We ran r2SCAN on SrCu2In2 in I4/mmm (lattice parameters set to SrIr2In2 values) and found that its out-of-plane (c-axis) ρλ product is 16.21 10⁻¹⁶ Ω m².
We ran PBEsol on BiFeB2O6 in R-3 (lattice parameters set to YFeB2O6 values) and found that its maximum local spin moment is 3.930 μ_B.
We ran PET-MAD-S 1.6 (machine-learned potential) on RbIF in I4/mmm and found that its cell volume per atom is 30.3 Å^3/atom.
We ran PBEsol on LaScO3 in R-3 and found that its cell volume per atom is 14.1 Å^3/atom. When LaScO3 (Pnma) is measured, the volume is 13.31 Å³/atom (diffraction).
We ran PBEsol+SOC on RuCuBi2O6 in R3 (remark: not the ground state; doubtful: the cell's symmetry or starting geometry may have kept it from a lower structure) and found that its density of states N(E) averaged over approximately E_F ± 0.2 eV is 0.595 states/eV per atom and its maximum local spin moment is 0.703 μ_B.
We ran HSE06 on PbHg2Zn2Se5 in I-4m2 and found that its calculated direct band gap is 1.272 eV.
We ran HISS on PdSnSb2 in Cmmm and found that its cell volume per atom is 24.3 Å^3/atom.
We ran PET-OMat-S (machine-learned potential) on BiInS3 in P21/m ((010)-plane biaxial strain: +0.8%) and found that its cell volume per atom is 26.8 Å^3/atom.
We ran optB88-vdW on ordered Mg0.6Zn0.4Se in I-4m2 ([110] axis strained uniaxially by +1%) and found that its energy difference ΔE with respect to the unstrained lattice is 0.317 meV per atom and its applied uniaxial stress (σ > 0 for tension) is 0.353 GPa.
We ran LDA on CuAu-ordered CuInS2 in P-4m2 and found that its elastic modulus C44 is 38.46 GPa, its isotropic Poisson ratio (VRH) is 0.348, its v_L (polycrystal) is 4.956 km/s, its polycrystalline shear wave velocity is 2.391 km/s and its Debye temperature derived from elastic moduli is 294.3 K. Experimentally, CuInS2 (chalcopyrite, I-42d) has a Debye temperature of 273 K (low-temperature limit, T to 0 K).
We ran LDA on Pb3SnS4 in R-3m (remark: doubtful: the gap is so narrow that the bands may be crossed or inverted) and found that its calculated direct band gap is 0.047 eV.
When BeZn4STe4 in I-4 is calculated with PBEsol, the formation energy from the elements is -0.46 eV atom⁻¹.